Computed values

Compound, Symmetry, expt., Method, Volume per atom [A^3/atom]
beta-NiAl, -, volume = 11.96 Å³/atom (diffraction), DFT-PBEsol, 12
monoclinic Gd3Si2O6Cl5, C2/m, -, DFT-r2SCAN, 20
monoclinic Mn7O6F2, Cm, -, r2SCAN+U, 15
tetragonal Zr8Rh3Ag, P4/mmm, -, DFT-r2SCAN, 20
tetragonal BaFe2HgAs2, P4mm, -, DFT-r2SCAN, 22
rhombohedral MnUO4, R-3m, MnUO4 (Imma): volume = 13.06 Å³/atom (diffraction), r2SCAN+rVV10, 12
tetragonal CdHfO3, I4/mcm, -, r2SCANh, 13
tetragonal ZrNI, P4/nmm, -, r2SCAN+D3, 22
hexagonal TiBeB, P-6m2, -, DFT-r2SCAN, 10
monoclinic NaSbTeSe, Pm, -, DFT-r2SCAN, 31
Cr2GeO4F2, P42/mnm, -, DFT-PBE, 10
alpha-CsSnBr3, -, -, DFT-r2SCAN, 40